Simulation summary

| crystal | symmetry | case | theory | remark | result | observed |
|---|---|---|---|---|---|---|
| In2Al4PAs5 | P3m1 | +3.6% shear strain between [1-100] and [11-20] | PBEsol | - | calculated band gap 0.00 eV | - |
| BaMnO3 | P63mc | - | PBEsol | not the ground state | calculated band gap 0.00 eV | - |
| Pb2SbNbO6 | Amm2, orthorhombic | - | PBE0@PBE | - | calculated band gap 1.78 eV | - |
| ordered CoGe0.5Si0.5 | P21, monoclinic | -2.4% biaxial strain in the (100) plane, other dimensions held | PBEsol | - | energy relative to the unstrained cell 21.88 meV/atom; mean in-plane stress, positive in tension -13.71 GPa | - |
| NaAgHgO2 | I4mm, tetragonal | - | MACE-MPA-0 (machine-learned potential) | - | shear modulus (Hill average) 19.19 GPa; Young's modulus (Hill average) 51.04 GPa; elastic constant C11 86.87 GPa; elastic constant C12 41.20 GPa; elastic constant C13 23.83 GPa; elastic constant C33 98.44 GPa | - |
| hexagonal HfB2 | - | - | MACE-MPA-0 (machine-learned potential) | without LO-TO splitting | highest zone-center phonon 720 cm⁻¹ | - |
| NiHgPb4 | I422, tetragonal | - | SevenNet-0 (machine-learned potential) | without LO-TO splitting | highest zone-center phonon 168 cm⁻¹ | - |
| LaYRu4Sb4 | C2/m, monoclinic | - | r2SCAN | - | density of states within about 0.2 eV of the Fermi level 0.413 states/eV per atom | - |
| Mo2TaNbO8 | Cmm2, orthorhombic | -4.5% biaxial strain in the (001) plane | PBEsol | - | density of states within about 0.4 eV of the Fermi level 0.400 states/eV per atom | - |
| HfZr3Ti2N6 | Amm2, orthorhombic | -3% biaxial strain in the (001) plane | MACE-MPA-0 (machine-learned potential) | - | energy relative to the unstrained cell 39.72 meV/atom; mean in-plane stress, positive in tension -20.11 GPa | - |
| W2PtReS8 | P3m1, trigonal | - | rVV10 | - | volume 18.9 Å³ per atom | - |
| PbSn | R-3m | -1.5% biaxial strain in the (10-10) plane | LDA | - | density of states within about 0.2 eV of the Fermi level 0.490 states/eV per atom; mean Fermi velocity 14.23 10⁵ m/s; mean in-plane stress, positive in tension -0.772 GPa | - |
| ordered Cd0.75Zn0.25O | Pm-3m, cubic | - | SevenNet-l3i5 (machine-learned potential) | - | volume 13.0 Å³ per atom | - |
| gamma-CuBr | F-43m, cubic | - | LDA | - | volume 20.9 Å³ per atom | volume = 23.09 Å³/atom (diffraction) |
| ordered SnS0.5Se0.5 | R-3m, rhombohedral | on the lattice of Ge2SSe | PBEsol | - | mean distance to the nearest neighbour 2.700 Å; mean distance from the Sn site to its 6 nearest neighbours 2.723 Å | - |
| TaCoW2 | F-43m, cubic | +3% biaxial strain in the (001) plane | r²SCAN+rVV10 | not the ground state | density of states within about 0.2 eV of the Fermi level 0.377 states/eV per atom; mean Fermi velocity 3.592 10⁵ m/s; spin polarisation near the Fermi level 20.33 %; largest spin moment on one atom 1.677 μB | - |
| rock-salt CsI | - | -1.5% biaxial strain in the (001) plane | r2SCAN | without LO-TO splitting | highest zone-center phonon 70 cm⁻¹ | unstrained CsI (Pm-3m): highest zone-centre phonon = 63.7 cm⁻¹ (give or take 1.7) |
| CuAu-type In0.5Ga0.5As | - | - | PBE+D3(BJ) | - | lowest optical phonon at the zone centre (negative if imaginary) 59.27 cm⁻¹ | - |
| ordered WS0.5Se1.5 | P3m1, trigonal | -1% uniaxial strain along [1-100] | PBE+D3(BJ) | - | lattice constant a 3.225 Å; lattice constant c 12.64 Å; density 9.231 g/cm³; mean distance to the nearest neighbour 2.487 Å; shortest distance from S to its first shell of neighbours 2.411 Å; longest distance from S to its first shell of neighbours 2.419 Å | - |
| YPd2B2C | I4/mmm, tetragonal | - | PBE | - | density 7.247 g/cm³; mean distance to the nearest neighbour 1.932 Å; lattice constant a 3.774 Å; lattice constant c 10.79 Å; mean distance from the Pd site to its 4 nearest neighbours 2.248 Å | a = 3.76 Å |
| In2GaSb3 | I-4m2, tetragonal | - | revPBE+D3 | - | lowest optical phonon at the zone centre (negative if imaginary) 37.28 cm⁻¹ | - |
| wurtzite BN | - | +2% biaxial strain in the (10-10) plane | PET-OMat-S (machine-learned potential) | - | energy relative to the unstrained cell 13.82 meV/atom; mean in-plane stress, positive in tension 17.90 GPa | - |
| TaHfC2 | P-3m1, trigonal | - | PET-OMAD-S (machine-learned potential) | - | formation energy -0.42 eV per atom | - |
| ordered Ta0.6Nb0.4C | C2/m, monoclinic | - | PET-OMat-S (machine-learned potential) | - | bulk modulus 304 GPa | - |
| Sn2SiGeO8 | Pmmn, orthorhombic | - | MACE-MPA-0 (machine-learned potential) | - | shear modulus (Hill average) 99.45 GPa; Young's modulus (Hill average) 254.4 GPa; highest zone-centre vibration of the computed cell 799.0 cm⁻¹; energy relative to the Imm2 order -0.799 meV/atom; Poisson's ratio (Hill average) 0.279; longitudinal speed of sound in a polycrystal 7.339 km/s | - |
| TiTa2W3 | P2/m, monoclinic | - | r2SCAN | - | volume 16.6 Å³ per atom | - |
| ordered In0.5Al1.5O3 | Cm, monoclinic | - | SevenNet-l3i5 (machine-learned potential) | - | lowest optical phonon at the zone centre (negative if imaginary) 80.71 cm⁻¹ | - |
| ZrTiNb4N6 | C2 | at 6 GPa | WC | - | calculated band gap 0.00 eV | - |
| ordered Hf0.5Zr0.5O2 | P21/m, monoclinic | -1% uniaxial strain along [100] | PBEsol | - | lattice constant a 5.102 Å; lattice constant b 3.574 Å; lattice constant c 7.146 Å; density 8.505 g/cm³; mean distance to the nearest neighbour 2.068 Å; shortest distance from Hf to its first shell of neighbours 2.061 Å | - |
| Sn2PbSi5 | Pm, monoclinic | +3.6% biaxial strain in the (001) plane, other dimensions held | SevenNet-0 (machine-learned potential) | - | energy relative to the unstrained cell 24.95 meV/atom; mean in-plane stress, positive in tension 3.886 GPa | - |
| InSbSe3 | R3m, rhombohedral | +0.75% biaxial strain in the (0001) plane | rVV10 | - | lowest optical phonon at the zone centre (negative if imaginary) 43.49 cm⁻¹ | - |
| RuCo2Ni | P4/mmm, tetragonal | - | PBE | - | density of states within about 0.2 eV of the Fermi level 1.381 states/eV per atom; mean Fermi velocity 2.480 10⁵ m/s; Drude plasma energy (mean over directions) 5.476 eV; Drude plasma energy (in the basal plane) 5.487 eV; Drude plasma energy (along c) 5.454 eV; resistivity times mean free path, ρλ (mean over directions) 6.037 10⁻¹⁶ Ω m² | - |